First-principles data

Within SevenNet-0 (machine-learned potential), CaV2O6 (C2/m) (-1.2% biaxial strain in the (001) plane) (remark: doubtful: it relaxed to a cell whose proportions differ from the given one's by over 8%) is found to have a volume of 15.9 Å³ per atom. CaLiGe (P63/mmc) was studied in LDA, where its volume equals 20.2 Å³ per atom. When Pb2SiS4 (P21/c) is measured, the volume is 24.43 Å³/atom (diffraction). Within HSE06, Pb2SiS4 (P21/m) is found to have a volume of 25.2 Å³ per atom. TiV2C2 (Immm) was studied in MS-B86bl, where its volume equals 11.1 Å³ per atom. Within PET-OMat-S (machine-learned potential), Fe9Al3O2 (P-3m1) is found to have a volume of 14.5 Å³ per atom. Within PET-OMat-S (machine-learned potential), Pb5S2SeTe2 (C2/m) is found to have a volume of 30.8 Å³ per atom. Measurements on C5H10N2O6 (P21) at ambient pressure find a volume of 9.01 Å³/atom (80 K, diffraction). Within HSE06+D3(BJ), C5H10N2O6 (P21) (at 8 GPa) is found to have a volume of 7.0 Å³ per atom. SrH2F4 (Fddd) was studied in r²SCAN, where its volume equals 12.3 Å³ per atom. Within MACE-MPA-0 (machine-learned potential), Ga2Al4P3Sb3 (P-4m2) (-3.6% biaxial strain in the (001) plane) is found to have a volume of 24.0 Å³ per atom. Cr3Al2B2 (Cmmm) (+1% biaxial strain in the (001) plane) was studied in r²SCAN (remark: not the ground state), where its volume equals 10.7 Å³ per atom. Within r²SCAN+D3(BJ), NbW3S3Se5 (P3m1) (+2% biaxial strain in the (0001) plane) is found to have a volume of 20.5 Å³ per atom. Cd4S2SeTe (C2) was studied in PET-MAD-S 1.6+D3(BJ) (machine-learned potential), where its volume equals 27.9 Å³ per atom. CdHgZn3O5 (R3m) was studied in GGA-PBEsol, where its volume equals 13.6 Å³ per atom. FeAg2Cu3Sn6 (P3m1) was studied in PET-OMat-S (machine-learned potential), where its volume equals 20.8 Å³ per atom. Within PET-OMAD-S (machine-learned potential), NbPdSi (Pnma) (+1% biaxial strain in the (001) plane) is found to have a volume of 15.0 Å³ per atom. In experiments on C12H4Cl4S4 (P21/c) at ambient pressure, the volume is 14.94 Å³/atom (123 K, diffraction). C12H4Cl4S4 (P21/c) (at 4 GPa) was studied in rVV10, where its volume equals 12.5 Å³ per atom.